{"compound": "antiferrodistortive SrTiO3", "method": "DFT-PBE", "a-axis lattice constant [angstrom]": 5.557, "cell parameter along the c axis [angstrom]": 7.897, "mass density [g/cm^3]": 4.997, "mean distance to the closest neighbouring atom [angstrom]": 2.111, "experiment": "a = 5.511, c = 7.796 Å (diffraction); SrTiO3 (cubic, Pm-3m): density = 5.116 g/cm³ (single crystal, 293 K)"}
{"compound": "InGaO3", "space_group": "P6_3/mmc", "method": "DFT (LDA)", "calculated smallest valence-to-conduction band gap at the same k-point [eV]": 1.805, "experiment": "InGaO3 (β-Ga2O3 type, C2/m): band gap = 3.3 eV (approximate)"}